{"formula": "delta-NbN", "experimental value": "shear modulus = 165 GPa (Voigt average of elastic constants measured by neutron scattering), Young's modulus = 360 GPa (cubic, 298 K), C11 = 608 GPa (295 K, neutron scattering), C12 = 134 GPa (295 K, neutron scattering), C44 = 117 GPa (295 K, neutron scattering), Poisson's ratio = 0.26 (sound velocity)", "xc": "SevenNet-l3i5 (machine-learned potential)", "G_H [GPa]": 49.77, "E_VRH [GPa]": 141.5, "C11 [GPa]": 523.4, "C12 [GPa]": 190.6, "C44 [GPa]": 15.19, "isotropic Poisson ratio (VRH)": 0.422}